DFT results

| crystal | symmetry | system | method | valence band maximum below the vacuum level [eV] | experiment |
|---|---|---|---|---|---|
| cubic TaRuAs(100) surface | F-43m | terminated by a half layer of Ru, with TaAs beneath, from the bulk band edges | DFT-r2SCAN | 4.33 | - |
| tetragonal Al2S3(112) surface | - | terminated by a half layer of AlS2, with AlS2 and S beneath, from the bulk band edges | DFT-r2SCAN | 6.49 | - |
| monoclinic PdTe2O5(110) surface | C2/c | terminated by Te (out of TeO2), with O, 2 O (out of TeO2) and Te beneath, from the bulk band edges | DFT-HSE06 | 5.48 | - |
| trigonal SrZn2P2(10-11) surface | P-3m1 | Zn-terminated, with P beneath, from the bulk band edges | DFT-HSE06 | 3.91 | SrZn2P2 (P-3m1): ionisation energy = 5 eV (powder, photoelectron yield spectroscopy) |
| orthorhombic Sr2SnS5(100) surface | P2_12_12 | terminated by a half layer of Sr2S2, with S beneath, from the bulk band edges | DFT-r2SCAN | 4.65 | - |
| ferroelectric BaAl2O4(0001) surface | - | BaO-terminated, with Ba3O3 beneath, from the bulk band edges | DFT-r2SCAN | 5.18 | - |
| Ba3Mo2O2(PO4)4 | P-1 | (01-1) surface, ending in O (out of BaO2P) over O, BaOP (out of BaO2P) and 2 O, from the bulk band edges | r2SCAN+U | 6.49 | - |
| NiPtF6 | R-3 | (01-12) surface, ending in half a plane of F over 2 F and NiPt, from the bulk band edges | DFT-HSE06 | 10.13 | - |